Computed values

Calculations on ordered In0.5Ga0.5Bi [P3m1] with optB88-vdW yield a volume of 37.0 Å³ per atom.

With vdW-DF-cx, we obtain for Bi2O2Se [I4/mmm] a volume of 19.0 Å³ per atom. When it is measured, the volume is 18.49 Å³/atom (diffraction).